DFT results

## GeO₂Sn in P4/nmm, No. 129, +2% [100] uniaxial strain, lateral dimensions fixed
r²SCAN+rVV10 results
remark: without LO-TO splitting
ω_max(Γ): 546 cm-1

## GaInP₂ in P3m1, No. 156, external pressure of 1.5 GPa
PBEsol results
remark: without LO-TO splitting
ω_max(Γ): 362 cm-1
observed: GaInP2 (alloy, F-43m) at ambient pressure: highest zone-centre phonon = 372 cm⁻¹ (infrared transmission)

## fluorite-type CoSi2 in Fm-3m
GFN1-xTB (tight binding) results
remark: without LO-TO splitting
ω_max(Γ): 337 cm-1

## CuLa₃Se₇Sn in P6₃, No. 173, (0001)-plane biaxial strain: -1.2%
PBEsol results
remark: without LO-TO splitting
ω_max(Γ): 254 cm-1

## Ra2YMoO6 in Fm-3m, -1.5% biaxial strain in the (001) plane
r2SCAN results
remark: without LO-TO splitting
ω_max(Γ): 779 cm-1

## Ca₃Se₂Te in P3̄m1, No. 164, external pressure of 1 GPa
PBEsol results
remark: without LO-TO splitting
ω_max(Γ): 250 cm-1

## cubic perovskite CsMgCl3 in Pm-3m
BEEF-vdW results
remark: without LO-TO splitting
ω_max(Γ): 204 cm-1

## Ca2Ge4AsP3 in Pm
rVV10 results
remark: without LO-TO splitting
ω_max(Γ): 293 cm-1

## As₄In₅P in I4̄m2, No. 119, (001)-plane biaxial strain: +2.4%
GFN1-xTB (tight binding) results
remark: without LO-TO splitting
ω_max(Γ): 320 cm-1

## HfPt₃Sc₂ in Immm, No. 71
PBEsol results
remark: without LO-TO splitting
ω_max(Γ): 225 cm-1

## Pd₅Sn in C2, No. 5
PBEsol results
remark: doubtful: it relaxed to a cell whose proportions differ from the given one's by over 8%; without LO-TO splitting
ω_max(Γ): 211 cm-1

## AuBiSr in P6₃/mmc, No. 194
MACE-MPA-0+D3(BJ) (machine-learned potential) results
remark: without LO-TO splitting
ω_max(Γ): 126 cm-1

## As₄Mg₂PbSi in I4̄, No. 82
PBEsol results
remark: without LO-TO splitting
ω_max(Γ): 374 cm-1

## BaCa₃Se₄ in P4/mmm, No. 123, external pressure of 2 GPa
r2SCAN results
remark: without LO-TO splitting
ω_max(Γ): 242 cm-1

## VCrNi8 in P4/m, +2.4% biaxial strain in the (001) plane
r2SCAN results
remark: without LO-TO splitting
ω_max(Γ): 273 cm-1

## O₂SrV in R3̄m, No. 166
HSE06 results
remark: not the ground state; without LO-TO splitting
ω_max(Γ): 458 cm-1